Simulation summary

| crystal | symmetry | case | functional | remark | magnetization M [μ_B/atom] | experiment |
|---|---|---|---|---|---|---|
| B20 MnSi | - | - | LDA | - | 0.4 | saturation moment per atom = 0.2 μB (B20, spontaneous moment per Mn; helimagnetic in zero field) |
| monoclinic TaFeO2Se2 | P2/m, monoclinic | under uniaxial strain of +1.5% in the [001] direction, other dimensions fixed | AM05 | - | 0.0 | - |
| L10 PdMn | P4/mmm, tetragonal | - | RPBE | not the ground state | 2.2 | - |
| MnGa2S4 | - | sheet | PBE+rVV10L | - | 0.6 | - |
| MnCo2Ge | Fm-3m | - | GGA-PBE | - | 1.3 | net moment = 1.25 μB/atom (at 5 K, by SQUID magnetometry, on a polycrystal) |
| orthorhombic MnFe2Pd4Pt5 intermetallic | Pmm2, orthorhombic | - | r²SCAN | - | 1.2 | - |
| FeCSe3 | R-3c | - | GGA-PBE | - | 0.3 | - |
| tetragonal lead ruthenium zirconium oxide Pb2RuZrO6 | I4/m, tetragonal | with the lattice vectors of Pb2RuTiO6 | GGA-PBEsol | - | 0.2 | - |
| rhombohedral ReK2Cl3Br3 | R3m, rhombohedral | shear strain of +3% between the [0001] and [1-100] directions | GGA-PBEsol | - | 0.3 | - |
| trigonal RuCo2 intermetallic | P-3m1, trigonal | - | GGA-PBE | - | 1.0 | - |
| orthorhombic strontium scandium nickel oxide Sr4Sc2Ni2O9 | Fmmm, orthorhombic | - | PBE+U | - | 0.0 | - |
| Mn2SeTe | Cm | +2% biaxial strain in the (010) plane | GGA-PBEsol | - | 0.0 | - |
| SrCo3Ru4O12 | Im-3 | - | PBE+U | - | 0.1 | - |
| RbPdNiF5 | Imma | - | r²SCAN | - | 0.0 | - |
| hexagonal MnPtGa intermetallic | P63/mmc, hexagonal | -1.6% (0001) biaxial strain | TPSS | - | 1.1 | MnPtGa (P63/mmc): net moment = 1.1 μB/atom (saturated by a field of about 0.5 T along c, from 2 to 50 K, by magnetometry, on a single crystal) |
| tetragonal Pr2SnAu2 intermetallic | P4/mbm, tetragonal | - | GGA-PBEsol | - | 0.9 | - |